Calculated properties

Within TM, Co2Al3 (I4/mmm) (external pressure of 4.5 GPa) is found to have a V/N of 11.7 Å³/atom.
Within CHGNet 0.3.0 (machine-learned potential), Nb2Mo5W5 (P2/c) (-0.5% biaxial strain in the (001) plane) is found to have a total energy per atom referenced to zero strain of 0.589 meV per atom and an average in-plane stress (σ_xx + σ_yy)/2 (tensile > 0) of -1.137 GPa.
Within r²SCAN+D3(BJ), C6H4BBrO2 (C2/c) (-2.25% biaxial strain in the (001) plane) (remark: doubtful) is found to have a direction-averaged hole mass m_h (harmonic mean) of 2.914 m0.
Within vdW-DF-C09, Ge3Se2S (Amm2) (+1.6% biaxial strain in the (001) plane, other dimensions held) is found to have an electronic DOS in a window of about ±0.2 eV centered on the Fermi energy of 0.067 states/eV per atom.
YRhH6 (R-3m) was studied in DFT (r2SCAN), where its direction-averaged hole mass m_h (harmonic mean) equals 0.265 m0.
Within EAM (force field), CoFe (C2/m) is found to have a V/N of 11.3 Å³/atom. When CoFe (Pm-3m) is measured, the volume is 11.66 Å³/atom (diffraction).
TiWAl10 (P312) was studied in DFT (r2SCAN), where its elastic stiffness c13 equals 61.92 GPa, its elastic stiffness c33 equals 247.4 GPa, its elastic stiffness c44 equals 89.96 GPa, its largest single-site spin moment (m_max) equals 0.783 μ_B, its VRH Poisson's ratio equals 0.234 and its longitudinal sound speed in the polycrystalline material equals 7.067 km s⁻¹.
K2CdGe (Cmcm) was studied in SCAN+rVV10, where its theoretical E_g^dir equals 0.472 eV.
Within hybrid DFT (HSE06), KBa2O6I (R-3) is found to have an E_f of -1.84 eV atom⁻¹.
ZrTiSnS6 (R3) (biaxially strained by +2% in the (0001) plane, cell otherwise fixed) was studied in HSE06+D3, where its theoretical band gap equals 1.15 eV.
Within MACE-MPA-0 (machine-learned potential), RhCo3Ag3Pt (P-4m2) is found to have a V/N of 14.7 Å³/atom.
Sr3Ru2O7 (I4/mmm) (+2% biaxial strain in the (110) plane, other dimensions held) was studied in hybrid DFT (HSE06), where its electronic DOS in a window of about ±0.4 eV centered on the Fermi energy equals 0.194 states/eV per atom, its spin polarization near E_F equals -93.32 % and its largest single-site spin moment (m_max) equals 1.284 μ_B.
Pb6CdSTe6 (R3m) (biaxially strained by +1% in the (0001) plane, cell otherwise fixed) was studied in DFT (PBEsol), where its total energy per atom referenced to zero strain equals 1.944 meV per atom and its average in-plane stress (σ_xx + σ_yy)/2 (tensile > 0) equals 1.027 GPa.
In2ScAlO6 (C2/m) was studied in CAM-B3LYP, where its theoretical band gap equals 6.39 eV.
IrNi6 (R-3m) was studied in SevenNet-l3i5 (machine-learned potential), where its E_f equals 0.06 eV atom⁻¹.
Within DFT (PBEsol), Hf2Ti4AuSb (Pm) is found to have a V/N of 17.8 Å³/atom.